Simulation summary

formula	symmetry	system	functional	remark	result	experiment
HfSnO4	Cmmm	+1.6% biaxial strain in the (100) plane	PBE	-	direction-averaged hole mass m_h (harmonic mean) 1.796 m_e; total energy per atom referenced to zero strain 9.179 meV atom⁻¹; average of the two in-plane principal stresses (tension taken as positive) 7.327 GPa	-
CuAu-ordered AlGaN2	P-4m2	-1% isotropic strain within the (001) plane	PBEsol	without LO-TO splitting	highest Γ-point phonon frequency 700 cm⁻¹	-
tetragonal Hf2 Li2 O5	P4/mmm	-	MACE-MPA-0 (machine-learned potential)	-	volume per atom 13.7 Å3/atom	-
trigonal C1 Si1	P3m1	-	PBE	-	formation energy 0.49 eV/atom	C1 Si1 (3C, F-43m): formation enthalpy = -62.7 kJ/mol (298 K)
rhombohedral Al2 As1 P1	R3m	-	SevenNet-0+D3(BJ) (machine-learned potential)	-	volume per atom 21.5 Å3/atom	-
monoclinic Ga1 Li1 S2	Cm	-	PBEsol	-	energy difference ΔE with respect to the Pna21 ordered configuration 125.5 meV atom⁻¹	-
cubic C1 Ca3 Te1	Pm-3m	-2.25% uniaxial deformation along [001]	PET-MAD-S 1.6 (machine-learned potential)	without LO-TO splitting	highest Γ-point phonon frequency 419 cm⁻¹	-
orthorhombic S1 Se2 Te2 Zn5	Imm2	-	r2SCAN	-	mass density 5.281 g/cm^3; mean NN distance 2.476 angstrom; a 4.107 angstrom; b-axis lattice constant 4.107 angstrom; length of lattice vector c 28.78 angstrom; average Zn-site bond length (4 nearest neighbors) 2.510 angstrom	-
NbAs	I41md	-	PBE	-	volume per atom 17.7 Å3/atom	volume = 17.39 Å³/atom (diffraction)
trigonal Cd1 O2 Zn1	P3m1	-	r2SCAN	-	calculated energy band gap 0.40 eV	-
orthorhombic Pt1 W1	Pmma	-	PBE	-	volume per atom 15.5 Å3/atom	-
orthorhombic Ag1 Cl3 Li2	Immm	+2.4% equibiaxial strain in (100), other strain components zero	PW91	doubtful	direction-averaged hole mass m_h (harmonic mean) 1.376 m_e	-
lithium niobate-type ZnGeO3	-	+2% isotropic strain within the (10-10) plane	rigid-ion Morse (force field)	-	volume per atom 9.7 Å3/atom	-
c-BN	-	-	r2SCAN	-	static k value 6.9	static permittivity = 7.1 (cubic, 300 K, IR reflectivity)
cubic Ag1 Br1	Fm-3m	cell parameters taken from AgCl	LDA	-	mean NN distance 2.677 angstrom; average Br-site bond length (6 nearest neighbors) 2.677 angstrom	-
orthorhombic In2 N4 Sc1 Y1	Fmmm	+1.5% uniaxial deformation along [010]	PBE	-	maximum first-shell bond length around nitrogen 2.539 angstrom; mean transverse strain ε_trans -0.402 %	-